DFT results

Ru2CoCu (11-20) [P-6m2], 7.8 Å thin film
functional: HSE06
theoretical band gap: 0.00 eV

Pd3Au2SnAs2 [Cm]
functional: r²SCAN
remark: doubtful: it relaxed to a cell whose proportions differ from the given one's by over 8%
density of states within about 0.4 eV of the Fermi level: 0.394 states/eV per atom
energy of mixing from Au5SnAs2 and Pd5SnAs2 in the Immm structure: -9.854 meV/atom

K2ScInO4 [P2/m]
functional: HSE06
lattice constant a: 5.668 Å
lattice constant b: 3.263 Å
lattice constant c: 6.426 Å
density: 4.419 g/cm³
mean distance to the nearest neighbour: 2.308 Å
mean distance from K to its 6 nearest neighbours: 2.717 Å

Ruddlesden-Popper Ba2ZrO4, Zr-site Sc (ScZr), 1 in every 5 substituted
functional: r2SCAN+D3(BJ)
net spin moment of the cell: 0.989 μB
largest spin moment on one atom: 0.188 μB

RhNi3 [P63/mmc]
functional: PBEsol
volume: 11.3 Å³/atom

Sc8FeCu2 [C2/m], neutral Sc interstitial (Sc_i), supercell size: 33 atoms, reference: pure elements
functional: r2SCAN+rVV10
formation energy: 2.46 eV

SrIrZnO5 [C2/c], neutral Ir-on-Zn antisite, 32-atom cell
functional: LDA
density of states within about 0.4 eV of the Fermi level: 0.631 states/eV per atom
spin polarisation near the Fermi level: -2.69 %
net spin moment of the cell: 0.858 μB
largest spin moment on one atom: 0.451 μB

MgPb2SnSe4 [C2/m]
functional: r²SCAN
formation energy: -0.78 eV/atom

Y4Ir4Ga [C2/m]
functional: r2SCAN+SOC
density of states within about 0.4 eV of the Fermi level: 0.562 states/eV per atom

Pd6Zn2B (111) [Fm-3m], 13.7 Å thin film
functional: BEEF-vdW
remark: doubtful: it includes the strain energy of another functional's geometry
surface energy: 1.21 J/m2

Sr2Ni3 (110) [Cmce], 6.7 Å thin film
functional: r²SCAN
surface energy: 0.97 J/m2

AlB2-type hafnium diboride [P6/mmm]
functional: r²SCAN
lattice constant a: 3.133 Å
lattice constant c: 3.478 Å
density: 11.23 g/cm³
mean distance to the nearest neighbour: 2.043 Å
shortest distance between two atoms: 1.809 Å
observed: a = 3.141 Å (hexagonal), density = 11.2 g/cm³ (hexagonal, theoretical density)

SrMnBi2 [C2], neutral Bi monovacancy (VBi) (8-fold site), simulation box of 32 atoms
functional: PBEsol
remark: doubtful
net spin moment of the cell: 0.000 μB
largest spin moment on one atom: 3.872 μB

SrMg3Cu8 [P3m1]
functional: r²SCAN
density of states within about 0.4 eV of the Fermi level: 0.336 states/eV per atom

Sr2In2O5 [C2/m]
functional: PBEsol
lowest optical phonon at the zone centre (negative if imaginary): 102.2 cm⁻¹

IrNiGe2Si2 [R-3m]
functional: HSE06
density of states within about 0.4 eV of the Fermi level: 0.226 states/eV per atom

Au2Cu8Si (100) [C2/m], 19.0 Å thin film
functional: HSE06
remark: doubtful: it includes the strain energy of another functional's geometry
surface energy: 1.31 J/m2

Nb4WSe10 [Cm], neutral Nb monovacancy (VNb) (site 4 of 4), supercell size: 45 atoms, reference: pure elements
functional: HSE06
remark: doubtful: it includes the strain energy of another functional's geometry
formation energy: 5.41 eV

K2Pt [Fm-3m], (110) surface, 10.6 Å film
functional: PBEsol
electron affinity: 1.95 eV

monoclinic zinc diphosphide, B incorporated on the Zn sublattice (site 1 of 2), substitution level 1/8
functional: r²SCAN
remark: doubtful: the k-mesh, or the interpolation on it, may be too coarse
net spin moment of the cell: 0.307 μB
largest spin moment on one atom: 0.044 μB

Sc6Bi2Se11S [Pm]
functional: PET-OMat-S (machine-learned potential)
volume: 24.3 Å³/atom

GeSi8C [Cm], neutral Ge-on-Si antisite (GeSi) (site 3 of 8), simulation box of 60 atoms
functional: PBE0-1/3
theoretical widest gap near the Fermi level: 1.376 eV
theoretical gap between filled and empty levels: 1.376 eV

Hf2Sn2S5Se3 [Pm], neutral Se vacancy (site 3 of 3), 24-atom cell, from the pure elements
functional: PBEsol
remark: doubtful: it includes the strain energy of another functional's geometry
formation energy: 3.66 eV

In7P4As2Sb [Cm]
functional: r²SCAN
lattice constant a: 7.410 Å
lattice constant b: 4.278 Å
lattice constant c: 24.68 Å

chalcopyrite cadmium tin diphosphide, Cd-site Bi (BiCd), 1 in every 8 substituted
functional: r²SCAN
lattice constant a: 6.005 Å
lattice constant c: 11.64 Å
mean distance from the doped site to its 4 nearest neighbours: 2.776 Å
change in volume per atom: 2.811 %

YScPd2 [P4/mmm]
functional: LDA
remark: doubtful: it includes the strain energy of another functional's geometry
formation energy: -0.86 eV/atom

M'-lutetium orthotantalate
functional: r²SCAN
lattice constant a: 5.068 Å
lattice constant b: 5.423 Å
lattice constant c: 5.251 Å
density: 9.719 g/cm³
mean distance to the nearest neighbour: 1.972 Å
β of the conventional cell: 96.13 °
observed: a = 5.237, b = 5.424, c = 5.058 Å (M'-type fergusonite, P2/a, ceramic, P2/a setting, powder XRD, on the paper's own axes); LuTaO4 (phase not stated): density = 9.75 g/cm³

HoAu2 [I4/mmm], (001) surface, 4.5 Å film
functional: WC
remark: doubtful: it includes the strain energy of another functional's geometry
surface energy: 1.15 J/m2

AgFeZr2F11 [C2/m], Zr-site Lu (LuZr), 1 in every 4 substituted
functional: PBEsol
substitution energy: -0.58 eV

Ca3SiO [Imma], Sc substituting for Ca (11-fold site), 16.7% Sc
functional: r²SCAN
theoretical gap between filled and empty levels: 0.000 eV

Hf3Ti5Zn2 [Amm2]
functional: r²SCAN
mean distance from Hf to its 12 nearest neighbours: 2.965 Å

Ba2GaSnAs [P-1], neutral Ba vacancy (10-fold site), 30-atom cell
functional: r²SCAN
largest shift of a host atom: 0.264 Å